Simulation summary

gamma-B by r²SCAN => volume 7 Å³/atom [lab value: B (R-3m): volume = 7.84 Å³/atom (297 K, diffraction)]
Be₃ZnSe₄ (P4̄3m, #215) by r²SCAN => magnetic moment 0.0 μB/atom
TaFe₃O₇ (C2/m, #12) by r2SCAN+U+rVV10 (remark: the magnetic order is undecided) => largest atomic moment 4.08 μB, magnetisation 0.40 T, lead of parallel spins over the best other order -61.4 meV per magnetic atom
MoCu₂O₅ (I4₁/a, #88) by r²SCAN => bulk modulus 103 GPa
RhCrNiO₄ (Imma, #74) by r2SCAN+U => bulk modulus 187 GPa
GaZn₃Mn₄ (Im3̄m, #229) by r²SCAN => largest atomic moment 3.77 μB, magnetisation 1.51 T, size of the spin polarisation at Fermi level 49 %, lead of parallel spins over the best other order 14 meV per magnetic atom
Sr₂GeO₃ (P3̄, #147) by r²SCAN => volume 17 Å³/atom
Mn₂Ge (P6₃/mmc, #194) by r2SCAN+DMFT at 600 K with a fixed double counting, paramagnetic => paramagnet's gap by DMFT 0.0 eV, largest instantaneous local moment along one axis by DMFT 3.51 μB, paramagnet's largest lasting local moment along one axis by DMFT 3.30 μB